Simulation summary

PBEsol+U predicts that perovskite LaNiO3 (R-3c, no. 167) has a calculated band gap of 0.0 eV. Measurements on it find a band gap of 0 eV (a metal, no gap).

DFT (r2SCAN) predicts that InGaAlSb3 (Cm, no. 8) has a calculated band gap of 0.4 eV.

hybrid DFT (HSE06) gives Sr2AlTaO6 (C2/m, no. 12) a calculated band gap of 5.2 eV.

DD-r²SCANH gives Al4TeSeS2 (R3m, no. 160) (at a pressure of 4 GPa) a calculated band gap of 1.2 eV.